* β-silicon nitride, ε_[0001] = +1.5%, uniaxial: GGA-PBE average strain perpendicular to the loading direction -0.269 %
* MoFe₂Al (I4/mmm, #139): DFT-LDA magnetic moment per atom 0.00 μB/atom
* TiAs (titanium arsenide) (Fm3̄m, #225): GGA-PBE mean atomic volume 17.5 A^3/atom
* trigonal selenium: PBE+SOC mean atomic volume 29.9 A^3/atom; vs experimental value: volume = 26.10 Å³/atom (diffraction)
* MnFePtNi (Pmmm, #47), ε_[100] = +0.8%, uniaxial: SevenNet-l3i5 (machine-learned potential) E_strained − E_unstrained 0.403 meV per atom, uniaxial stress (+ tensile, − compressive) 1.292 GPa
* CaMgB₈ (Pmn2₁, #31), biaxially strained by -1.5% in the (001) plane, cell otherwise fixed: PET-OMat-S (machine-learned potential) E_strained − E_unstrained 5.036 meV per atom, average in-plane stress (tensile positive) -5.931 GPa
* Ir₂Si (P6₃/mmc, #194), at 20 GPa: MACE-MPA-0 (machine-learned potential) lowest zone-centre optic mode frequency (negative when imaginary) -176.4 cm⁻¹
* Co₄SiGe₃ (R3, #146), -1% isotropic strain within the (0001) plane: GGA-PBEsol strain along the (0001) plane normal 0.761 %